Calculated properties

crystal	space group	system	experimental value	functional	calculated min. direct gap [eV]
O6SnSr2Zr	P4/m	-	-	HSE06@PBE	5.708
GaInO5Sn	P2/m	-	-	PBE0@PBE	3.617
ordered Hf0.5Zr0.5O2	P-4m2	under uniaxial strain of +0.8% in the [001] direction	-	GW (G₀W₀@LDA)	6.232
famatinite Ga0.75Al0.25As	-	uniaxial [100] strain of +3%, laterally clamped	Ga0.75Al0.25As (alloy, F-43m): band gap 1.81 eV (film, 300 K, direct, reflectivity)	SCAN	0.806
LuYAl2O6	P4/mmm	-	-	DFT-LDA	3.517
NbO4Sc	P-4m2	-	NbO4Sc (monoclinic wolframite-type, P2/c): band gap 4.8 eV (powder, UV-vis diffuse reflectance)	rSCAN	2.623
TiSn2S3Se3	-	sheet, +1% uniaxial strain along a shortest lattice vector, other dimensions held	-	r²SCAN	0.886
AlO4V	I41/a	-	-	GGA-PBEsol	2.002
SbGaN2	P3m1	-	-	HSEsol	0.923
Hf2ZrSiO8	C222	-	-	HSE03	5.320
AsS	C2/c	-	-	HSE06@PBE	2.450
CdS	P63mc	-	CdS (sphalerite, F-43m): band gap 2.42 eV (298 K)	GGA-PBE	1.064
Ba2H6Zn	I4/mmm	-	-	r²SCAN	3.046
AgH2NaO2	Pma2	+2.4% (010) biaxial strain, out-of-plane dimension fixed	-	GGA-PBEsol	1.386
rock-salt CsCl	Fm-3m	at 2 GPa	CsCl (CsCl type, Pm-3m) at ambient pressure: band gap 8.3 eV (mostly low-temperature values)	PBE+D3(BJ)	5.288
Bi2GeTe4	-	sheet	-	MS2	0.724